Simulation summary

We ran DFT (PBEsol) on a sheet of HgZnBr4 and found that its ionization potential is 6.76 eV.
We ran DFT (PBE) on TaV2CN2 (No. 38) and found that its volume is 9.7 Å³/atom.
We ran HSE06 hybrid DFT on Cs2Ge2Cl3Br3 (No. 115) (at 1 GPa) and found that its calculated smallest direct gap is 1.181 eV.
We ran DFT-LDA on BaLi2Se2 (I4/mmm) and found that its lowest optical phonon at the zone centre (negative if imaginary) is 77.11 cm⁻¹.
We ran r2SCAN meta-GGA on Mg2La (No. 71) and found that its formation energy is -0.08 eV/atom.
We ran WC on CuSn4 (No. 68) (-1% uniaxial strain along [010]) and found that its density of states within about 0.2 eV of the Fermi level is 0.437 states/eV per atom.
We ran HSE06 hybrid DFT on an isolated sheet of MoSeTe and found that its calculated smallest direct gap is 1.757 eV.
We ran DFT (PBE) on an isolated sheet of ZrVSe3Te and found that its calculated band gap is 0.00 eV.
We ran PET-OMat-S (machine-learned potential) on TaAl5 (No. 167) (+2.25% uniaxial strain along [0001]) and found that its volume is 16.5 Å³/atom.
When HfZrSi2 (No. 65) is calculated with r2SCAN meta-GGA, the density of states within about 0.2 eV of the Fermi level is 0.420 states/eV per atom and the mean Fermi velocity is 4.676 10⁵ m/s.
We ran r2SCAN meta-GGA on Li2PdO2 (No. 15) (remark: doubtful: it includes the strain energy of another functional's geometry) and found that its energy relative to the Immm order is 340.1 meV/atom.
We ran DFT (PBE) on NbMoS2Se2 (No. 156) and found that its density of states within about 0.2 eV of the Fermi level is 0.470 states/eV per atom.
When PdCo3 (No. 166) (-2.25% biaxial strain in the (0001) plane, other dimensions held) is calculated with DFT (PBE), the density of states within about 0.2 eV of the Fermi level is 1.108 states/eV per atom, the mean Fermi velocity is 3.009 10⁵ m/s, the spin polarisation near the Fermi level is -70.26 %, the largest spin moment on one atom is 1.736 μB, the energy relative to the unstrained cell is 19.46 meV/atom and the mean in-plane stress, positive in tension is -12.29 GPa.
When AlBP2 (No. 156) (+2% biaxial strain in the (0001) plane, other dimensions held) is calculated with r2SCAN meta-GGA, the electron effective mass is 0.41 m_e.
We ran EAM (force field) on Fe (No. 139) (-1% biaxial strain in the (001) plane) and found that its volume is 12.1 Å³/atom. When unstrained Fe (Im-3m) is measured, the volume is 11.76 Å³/atom (298 K, diffraction).
We ran DFT (PBE) on tetragonal SrHfO3 (I4/mcm) (remark: without LO-TO splitting) and found that its highest zone-center phonon is 803 cm-1.